[r²SCAN+rVV10] B2 CoHf: net spin moment = 0.5 μB per atom
[PBE] trisodium yttrium hexafluoride in P2₁/c: density = 3.01 g/cm³, ΔE vs. competing phases = 20 meV atom⁻¹, cohesive energy per atom = 4.71 eV atom⁻¹
[HSEsol] olivine-type Mg₂SiSe₄, no spin: calculated smallest direct gap = 3.01 eV, density = 4.07 g/cm³
[r2SCAN] SnNiRbO₄ in C2/m: net spin moment = 0.0 μB per atom
[r2SCAN] Lu2AgF7 in Cmc21: calculated smallest direct gap = 4.06 eV
[r²SCAN+U] K3FeF6 in R-3 (remark: the magnetic order is undecided): net spin moment = 0.5 μB per atom
[r2SCAN] CsSi₂BO₆ in Cc: cell volume per atom = 16 Å³ per atom [experiment: CsSi2BO6 (I41/acd): volume 13.66 Å³/atom (diffraction)]
[r2SCAN] ReTiCa₂O₆ in P-1: site magnetic moment (max.) = 0.89 Bohr magnetons, Js = 0.00 T, E(lowest non-FM order) − E(FM) = -121 meV per magnetic atom